Computed values

[HLE17] CaAsO3 (R-3) (remark: doubtful): hole mass (harmonic mean over directions) = 1.250 m_e
[SevenNet-l3i5 (machine-learned potential)] MgCd4STe4 (I-4m2), lattice fixed to that of MgHg4STe4: shear modulus (Hill average) = 12.52 GPa, Young's modulus (Hill average) = 33.42 GPa, elastic constant C11 = 55.01 GPa, elastic constant C12 = 19.05 GPa, elastic constant C13 = 28.52 GPa, elastic constant C33 = 41.60 GPa
[r2SCAN] CoFe2Ni5 (Cmmm): magnetic moment = 1.4 μB/atom
[PBEsol] purple gold (AuAl2), under uniaxial strain of -2% in the [110] direction: volume = 18 Å³/atom [experiment: unstrained AuAl2 (Fm-3m): volume = 18.00 Å³/atom (diffraction)]
[PBEsol] Li2SnSTe2 (P3m1) (remark: without LO-TO splitting): highest zone-center phonon = 283 cm-1
[PBEsol] Ruddlesden-Popper strontium orthostannate (I4/mmm), at a pressure of 3 GPa: electron effective mass = 0.35 m_e
[CAM-B3LYP] B-tantala, under uniaxial strain of +1.5% in the [100] direction: theoretical band gap = 7.7 eV [experiment: unstrained Ta2O5 (phase not stated): band gap = 4.0 eV]
[QSGW] orthorhombic germanium selenide: theoretical band gap = 1.5 eV [experiment: band gap = 1.16 eV (orthorhombic)]
[PBEsol] ZnS (P63mc): volume = 19 Å³/atom [experiment: ZnS (8-layer polytype, P63mc): volume = 19.71 Å³/atom (diffraction)]
[N12] Fe4CoNi2 (Fmm2): density of states within about 0.2 eV of the Fermi level = 0.979 states/eV per atom, spin polarisation near the Fermi level = -32.56 %, largest spin moment on one atom = 2.520 μB
[rSCAN] NaSb3O4Br2 (Amm2): theoretical band gap = 1.9 eV
[r2SCAN] Ir3Ag2Cu2 (I4mm): volume = 14 Å³/atom
[PBEsol] Ti2MoNi (Fm-3m): formation energy = -0.3 eV/atom
[PBEsol+D3] Sr2CuGaO3S (P4/nmm), [001]–[110] shear strain: +5.4%: theoretical band gap = 0.6 eV [experiment: unstrained Sr2CuGaO3S (P4/nmm): band gap = 2.43 eV (powder, diffuse reflectance)]
[PET-OMAD-S+D3(BJ) (machine-learned potential)] Bi4Sb2Se9 (Cm): formation energy = -0.3 eV/atom
[HLE16] BaSeCl (Immm): theoretical smallest direct gap = 2.130 eV
[rVV10] NaLa2O3H (Immm): hole mass (harmonic mean over directions) = 2.551 m_e
[SCAN+rVV10] Ni5GaP (P4/mmm), (100)-plane biaxial strain: -0.8%: density of states within about 0.2 eV of the Fermi level = 0.168 states/eV per atom
[PET-OMAD-S (machine-learned potential)] Cd3Zn5Se4Te4 (R3m): volume = 27 Å³/atom
[r²SCAN+D3(BJ)] CH6F6N3P (R-3m): theoretical smallest direct gap = 6.086 eV
[r2SCAN] Mg2NiGaO6 (R3): volume = 10 Å³/atom
[PBEsol] HfRhCuZn (I-4m2): density of states within about 0.2 eV of the Fermi level = 0.412 states/eV per atom, mean Fermi velocity = 2.474 10⁵ m/s
[HSE06] AgI3 (R-3m), at a pressure of 1.5 GPa: volume = 38 Å³/atom
[PBEsol] La2LiAuIn4 (Amm2): formation energy = -0.5 eV/atom